C13: theory against experiment

### Pb5Ge3O11 (P3)
| source | value | notes |
|---|---|---|
| PBE | 12.1 GPa | calculated |
| r2SCAN | 16.2 GPa | calculated |
| PBEsol | 16.8 GPa | calculated |
| measured | 18.9 GPa | 298 K, ultrasonic |
| measured | 17.9 GPa | 298 K, ultrasonic pulse superposition |

### trigonal Te (P3221)
| source | value | notes |
|---|---|---|
| r2SCAN | 16.8 GPa | calculated |
| PBE | 19.92 GPa | calculated |
| PBEsol | 33.77 GPa | calculated |
| measured | 26 GPa | - |
| measured | 24.5 GPa | single crystal |

### 2H-MoS2 (P63/mmc)
| source | value | notes |
|---|---|---|
| r2SCAN+rVV10 | 10.4 GPa | calculated |
| measured | 23 GPa | - |

### alpha-cristobalite SiO2 (P41212)
| source | value | notes |
|---|---|---|
| PBE | -6.81 GPa | calculated |
| r2SCAN | -9.05 GPa | calculated |
| HSE06 | -7.58 GPa | calculated |
| measured | -4.4 GPa | Brillouin scattering |